Computed values

formula	space group	theory	mean atomic volume [Å³/atom]	observed
Fe3Al2Si3	P-1	SevenNet-0 (machine-learned potential)	12.2	volume 12.54 Å³/atom (293 K, diffraction)
Cs₂LiSb	Cmcm, orthorhombic	r2SCAN	44.0	-
Cd₅STe₄	C2/m, monoclinic	PBEsol	25.7	-
Cs₂Mg₂Zn₆AsP₅	Fmm2, orthorhombic	PBEsol	21.9	-
Ge	R-3m, rhombohedral	AM05	19.1	Ge (Fd-3m): volume 22.63 Å³/atom (diffraction)
MgZn4O5	Immm	HSE06	9.7	-
MgScTi₄Co₆	I4/mmm, tetragonal	MACE-MPA-0 (machine-learned potential)	13.6	-
Hf₄FeNiAs₂	Pm, monoclinic	r2SCAN	17.2	-